First-principles data

Cd3Hg2S3Te2 (space group I-4m2); PET-OMAD-S (machine-learned potential); bulk modulus K: 50 GPa
Sn4Ir2Mn (space group R-3m); DFT-r2SCAN (remark: not the ground state; doubtful: it relaxed to a cell whose proportions differ from the given one's by over 8%); bulk modulus K: 101 GPa
Sc2TlRbS4 (space group P-6m2); DFT-PBEsol; bulk modulus K: 55 GPa
FeCoAs (space group P4/nmm); DFT-PBEsol; bulk modulus K: 186 GPa
ordered Cd0.75Hg0.25S0.75Se0.25 (space group Amm2); DFT-r2SCAN; bulk modulus K: 58 GPa
Sc2Ir (space group I4/mcm); PET-OMAD-S (machine-learned potential); bulk modulus K: 104 GPa
Ag5Pt3 (space group P4/mmm); DFT-PBEsol; bulk modulus K: 165 GPa
CdPbTe2 (space group C2/m); SevenNet-0 (machine-learned potential); bulk modulus K: 37 GPa
MgZnGaAl2 (space group I4mm); PET-OMAD-S (machine-learned potential); bulk modulus K: 63 GPa
CrTa4VB6 (space group P2/m); DFT-PBEsol; bulk modulus K: 263 GPa
Pb4Po3Te (space group Pm-3m); DFT-r2SCAN; bulk modulus K: 40 GPa
PbCo4Mn3 (space group P4/mmm); SevenNet-l3i5 (machine-learned potential) (remark: doubtful: it relaxed to a cell whose proportions differ from the given one's by over 8%); bulk modulus K: 130 GPa
SnCdAg2Se4 (space group Ama2); PET-OMat-S (machine-learned potential); bulk modulus K: 40 GPa
GaMnCu2 (space group Fm-3m); DFT-r2SCAN; bulk modulus K: 127 GPa
Zn2AgPt3 (space group P4/mmm); DFT-PBEsol; bulk modulus K: 198 GPa
ordered AuAlSe0.5S1.5 (space group C2); DFT-r2SCAN; bulk modulus K: 35 GPa
Zn4C (space group Pm-3m); vdW-DF-cx; bulk modulus K: 106 GPa
InCs2H5 (space group P4/mmm); DFT (LDA); bulk modulus K: 20 GPa
LiNiMg2 (space group Fm-3m); DFT-PBEsol; bulk modulus K: 57 GPa
Ni3ZnS4 (space group P-43m); PET-OMat-S (machine-learned potential); bulk modulus K: 41 GPa
Sn4CuAg2Ni (space group C2/m); SevenNet-l3i5 (machine-learned potential); bulk modulus K: 63 GPa
V2FeIr9 (space group P4/mmm); SevenNet-0 (machine-learned potential) (remark: not the ground state); bulk modulus K: 306 GPa
Sn4GeTe5 (space group R-3m); DFT-PBEsol; bulk modulus K: 49 GPa; vs measured: Sn0.8Ge0.2Te (alloy, Fm-3m): bulk modulus = 36.89 GPa (diamond-anvil synchrotron X-ray diffraction at room temperature)
VRb3CO8 (space group Cm); PET-MAD-S 1.6 (machine-learned potential); bulk modulus K: 29 GPa
Ti2TaNbNi2Al10 (space group I4/mmm); DFT-r2SCAN; bulk modulus K: 132 GPa
Al2ZnTa (space group P4/mmm); SevenNet-l3i5 (machine-learned potential); bulk modulus K: 125 GPa
BiZrMg (space group P4/nmm); SG4; bulk modulus K: 68 GPa
Ga4In3N7 (space group R3m); PET-OMAD-S (machine-learned potential); bulk modulus K: 152 GPa
Mo3C2 (space group Cmcm), on the lattice of Fe3C2; SevenNet-0 (machine-learned potential); bulk modulus K: 547 GPa
Re7Ta2 (space group P-3m1); DFT-PBEsol; bulk modulus K: 338 GPa
Pt3GdGe (space group P4mm); HISS; bulk modulus K: 139 GPa
AlNi3 (space group I4/mmm); BEEF-vdW; bulk modulus K: 172 GPa; vs measured: AlNi3 (Pm-3m): bulk modulus = 179 GPa (from single-crystal elastic moduli)